With GFN1-xTB (tight binding), we obtain for zinc-blende CuCl (F-43m) a ν_VRH of 0.401, an isotropic aggregate VP of 4.409 km/s, a transverse elastic wave velocity in the polycrystal of 1.789 km/s and a θD from elastic constants of 219.0 K. When CuCl (F-43m) is measured, the Poisson's ratio is 0.396 (zincblende, Hill average from single-crystal stiffnesses, ultrasonic pulse), the longitudinal speed of sound is 3.512 km/s (zincblende, Hill average from single-crystal stiffnesses, ultrasonic pulse), the transverse speed of sound is 1.456 km/s (zincblende, Hill average from single-crystal stiffnesses, ultrasonic pulse) and the Debye temperature is 179 K. With WC, we obtain for Cs2IBr (Fm-3m) a ν_VRH of 0.287, an isotropic aggregate VP of 2.303 km/s, a transverse elastic wave velocity in the polycrystal of 1.258 km/s and a θD from elastic constants of 120.4 K. With DFT-PBE, we obtain for Ti4C3N (Pm-3m) (fixed Hf4C3N cell) a ν_VRH of 0.121, an isotropic aggregate VP of 7.422 km/s, a transverse elastic wave velocity in the polycrystal of 4.872 km/s and a θD from elastic constants of 687.9 K. Calculations on zinc-blende GaN (F-43m) with DFT (LDA) yield a ν_VRH of 0.267, a hardness (Vickers, empirical estimate) of 16.90 GPa, an isotropic aggregate VP of 7.491 km/s, a transverse elastic wave velocity in the polycrystal of 4.226 km/s and a θD from elastic constants of 627.5 K. Experiment gives GaN (F-43m) a Knoop hardness of 1830 kgf/mm² (zincblende). Experiment gives GaN (P63mc) a Poisson's ratio of 0.255 (isotropic average of measured elastic constants), a transverse speed of sound of 4.44 km/s (from the single-crystal elastic constants) and a Debye temperature of 653 K (single crystal, from elastic constants, average of measured single-crystal elastic constants). Experiment gives GaN (wurtzite, P63mc) a longitudinal speed of sound of 8 km/s. Calculations on Sr2TiPbO6 (Fm-3m) with DFT-PBEsol yield a ν_VRH of 0.292, an isotropic aggregate VP of 6.195 km/s, a transverse elastic wave velocity in the polycrystal of 3.359 km/s and a θD from elastic constants of 470.3 K. With DFT-PBE, we obtain for rock-salt cadmium sulphide a ν_VRH of 0.298, an isotropic aggregate VP of 4.505 km/s, a transverse elastic wave velocity in the polycrystal of 2.414 km/s and a θD from elastic constants of 292.5 K. In the lab, CdS (P63mc) shows a Poisson's ratio of 0.38, a longitudinal speed of sound of 4.5 km/s (300 K), a transverse speed of sound of 1.79 km/s and a Debye temperature of 215 K (from elastic constants, low-temperature limit, T = 0). Calculations on sphalerite-type cadmium telluride with DFT-PBE yield a ν_VRH of 0.331, an isotropic aggregate VP of 3.120 km/s, a transverse elastic wave velocity in the polycrystal of 1.567 km/s and a θD from elastic constants of 158.0 K. Measurements on it find a Poisson's ratio of 0.41 (zincblende), a longitudinal speed of sound of 3.08 km/s, a transverse speed of sound of 1.7 km/s (zincblende, 300 K) and a Debye temperature of 160 K (zincblende, calorimetric, low-temperature limit). Calculations on Cd3ZnS4 (P-43m) (fixed Cd3ZnSe4 cell) with DFT (LDA) yield a ν_VRH of 0.241, an isotropic aggregate VP of 4.013 km/s, a transverse elastic wave velocity in the polycrystal of 2.345 km/s and a θD from elastic constants of 261.2 K. Calculations on PtCu3 (Pm-3m) with DFT-PBE yield a ν_VRH of 0.351, an isotropic aggregate VP of 4.430 km/s, a transverse elastic wave velocity in the polycrystal of 2.121 km/s and a θD from elastic constants of 302.3 K. With DFT-PBEsol, we obtain for FeRhAl2 (Fm-3m) a ν_VRH of 0.259, an isotropic aggregate VP of 7.066 km/s, a transverse elastic wave velocity in the polycrystal of 4.031 km/s and a θD from elastic constants of 575.5 K. With PBE+U, we obtain for perovskite cesium cadmium fluoride a ν_VRH of 0.305, an isotropic aggregate VP of 4.027 km/s, a transverse elastic wave velocity in the polycrystal of 2.132 km/s and a θD from elastic constants of 265.9 K. In experiments on CsCdF3 (Pm-3m), the Poisson's ratio is 0.307 (perovskite (cubic), 298 K, Hill average from single-crystal constants, ultrasonic pulse), the longitudinal speed of sound is 4.226 km/s (cubic perovskite, 298 K, Hill average of single-crystal elastic constants, ultrasonic pulse) and the Debye temperature is 284.2 K (perovskite (cubic), 298 K, from elastic constants, from room-temperature elastic constants, Hill average). With r2SCAN+D4, we obtain for Sb (Pm-3m) a ν_VRH of 0.316. Experimentally, Sb (R-3m) has a Poisson's ratio of 0.33 (293 K). With DFT-PBEsol, we obtain for Ti3NbN4 (Pm-3m) a ν_VRH of 0.229, an isotropic aggregate VP of 9.630 km/s, a transverse elastic wave velocity in the polycrystal of 5.710 km/s and a θD from elastic constants of 884.7 K. Calculations on vacancy-ordered double perovskite Cs2SnBr6 (Fm-3m) with DFT-PBE yield a ν_VRH of 0.279, an isotropic aggregate VP of 1.998 km/s, a transverse elastic wave velocity in the polycrystal of 1.106 km/s and a θD from elastic constants of 108.8 K. With DFT (LDA), we obtain for NaCl-type calcium telluride a ν_VRH of 0.245, an isotropic aggregate VP of 4.178 km/s, a transverse elastic wave velocity in the polycrystal of 2.428 km/s and a θD from elastic constants of 257.8 K. With DFT-PBEsol, we obtain for Ba2OsGaO6 (Fm-3m) (remark: not the ground state) a ν_VRH of 0.281, an isotropic aggregate VP of 5.874 km/s, a transverse elastic wave velocity in the polycrystal of 3.240 km/s and a θD from elastic constants of 461.8 K. With DFT (LDA), we obtain for B2 NiAl (Pm-3m) a ν_VRH of 0.303, an isotropic aggregate VP of 6.814 km/s, a transverse elastic wave velocity in the polycrystal of 3.624 km/s and a θD from elastic constants of 536.2 K. Experiment gives it a Poisson's ratio of 0.318 (ultrasonic pulse-echo). Calculations on Fe3GaN (Pm-3m) with DFT-PBEsol yield a ν_VRH of 0.268, an isotropic aggregate VP of 7.589 km/s, a transverse elastic wave velocity in the polycrystal of 4.271 km/s and a θD from elastic constants of 656.9 K. Calculations on Zn4WO7 (F-43m) with DFT (LDA) yield a ν_VRH of 0.401, an isotropic aggregate VP of 6.011 km/s, a transverse elastic wave velocity in the polycrystal of 2.441 km/s and a θD from elastic constants of 353.6 K. With DFT-PBEsol, we obtain for MgPbAl4O8 (F-43m) (fixed MgCdAl4O8 cell) a ν_VRH of 0.411, an isotropic aggregate VP of 7.077 km/s, a transverse elastic wave velocity in the polycrystal of 2.749 km/s and a θD from elastic constants of 429.8 K. With DFT-PBEsol, we obtain for zinc-blende gallium(III) phosphide a ν_VRH of 0.240, a hardness (Vickers, empirical estimate) of 8.035 GPa, an isotropic aggregate VP of 6.113 km/s, a transverse elastic wave velocity in the polycrystal of 3.576 km/s and a θD from elastic constants of 434.3 K. When it is measured, the Poisson's ratio is 0.31 (single crystal), the Knoop hardness is 8.24 GPa, the longitudinal speed of sound is 6.33 km/s, the transverse speed of sound is 3.75 km/s and the Debye temperature is 450 K (zincblende). Calculations on MgCaAl4O8 (F-43m) with DFT-PBEsol yield a ν_VRH of 0.334, an isotropic aggregate VP of 8.758 km/s, a transverse elastic wave velocity in the polycrystal of 4.372 km/s and a θD from elastic constants of 673.8 K. Calculations on B1 cadmium selenide with DFT-PBE yield a ν_VRH of 0.305, an isotropic aggregate VP of 3.799 km/s, a transverse elastic wave velocity in the polycrystal of 2.014 km/s and a θD from elastic constants of 233.8 K. When CdSe (P63mc) is measured, the Poisson's ratio is 0.37, the longitudinal speed of sound is 3.86 km/s (single crystal, 300 K, piezoelectrically active mode), the transverse speed of sound is 1.59 km/s and the Debye temperature is 181 K. Calculations on simple cubic germanium with DFT (r2SCAN) yield a ν_VRH of 0.333, an isotropic aggregate VP of 4.342 km/s, a transverse elastic wave velocity in the polycrystal of 2.174 km/s and a θD from elastic constants of 271.3 K. Measurements on Ge (Fd-3m) find a Poisson's ratio of 0.207 (isotropic average of measured elastic constants), a longitudinal speed of sound of 5400 m/s (low frequency) and a transverse speed of sound of 3.1 km/s (293 K). Measurements on Ge (phase not stated) find a Debye temperature of 374 K (low temperature limit).